compound  symmetry  system  functional  volume [Å³/atom]  measured
W₂ZnSi₃  P4mm  -  PBEsol  13.7  -
ferroelectric lithium metatantalate  R3c  +0.8% biaxial strain in the (10-10) plane  r2SCAN  10.6  unstrained LiTaO3 (R3c): volume = 10.57 Å³/atom (293 K, diffraction)
PtCu₂Al₂  P3m1  -  r2SCAN  14.7  -
Hf₆N₂O  P-31m  at 7.5 GPa  PBEsol  14.4  -
CdI2-type silicon(IV) sulfide  -  +1.5% uniaxial strain along [11-20]  PBEsol+D3  17.6  unstrained SiS2 (I-42d): volume = 21.34 Å³/atom (diffraction)
LiICl₂  P6₃/mmc  -  PET-OMat-S (machine-learned potential)  28.0  -
Cs3TaS2Se2  Fmm2  -1% biaxial strain in the (001) plane  HSE06  39.5  -
CsCdTlCl₆  P312  -  rev-vdW-DF2  34.8  -
RhPt₅  Cmmm  +3% biaxial strain in the (010) plane  r2SCAN  15.3  -
Pt7Sn  Fm-3m  -  WC  15.7  -
NaZr2BiTe2  R-3m  -  BEEF-vdW  28.6  -
Li2PtIn  F-43m  -  PBEsol  15.6  -
Hf₂SnS₂Se₄  P3m1  +2% uniaxial strain along [11-20]  HSE06+D3(BJ)  23.4  -
BeZnSeTe  Pmm2  +0.5% uniaxial strain along [001]  r2SCAN  22.7  -
WPt2SSe5  P3m1  -  optB88-vdW  22.1  -
Pb₃SnTe₄  C2/m  -  PET-MAD-S 1.6 (machine-learned potential)  34.5  -
Cd₃Hg₂STe₄  R3m  -  r2SCAN+rVV10  32.6  -
BaSrWAlO₆  F-43m  -  HSE06  11.9  -
TiTa₃Nb₂N₆  R32  -  PET-OMat-S (machine-learned potential)  10.6  -
TaNbMo₂  P4/mmm  -  PBEsol  16.3  -
La₃CuSnSe₇  P6₃  -  PET-MAD-S 1.6+D3(BJ) (machine-learned potential)  25.9  -
Ga₅AlP₄As₂  P3m1  +1% uniaxial strain along [11-20]  PBEsol  21.3  -
Pd₂P  Fm-3m  -  PET-OMat-S (machine-learned potential)  15.7  -
In2GaBP4  Pmm2  -  r2SCAN+D4  20.2  -
WSi₅C₆  P3m1  -  PET-OMat-S (machine-learned potential)  10.9  -
Y₃ScO  Pm-3m  -  OFR2  22.6  -
gallium sesquioxide  R-3  -  GFN1-xTB (tight binding)  10.8  Ga2O3 (C2/m): volume = 10.44 Å³/atom (273 K, diffraction)
Hg₇S₂Te₅  R3m  -  PBEsol  31.8  -
La2Sc3P4As  Imm2  -  r2SCAN+D3(BJ)-ATM  22.7  -
TaMo₃Ni₂  Fmm2  -  r2SCAN  14.3  -
AuSbSn  F-43m  -  r2SCAN  26.1  -
ZrNbC2  R-3m  -  AM05  11.8  -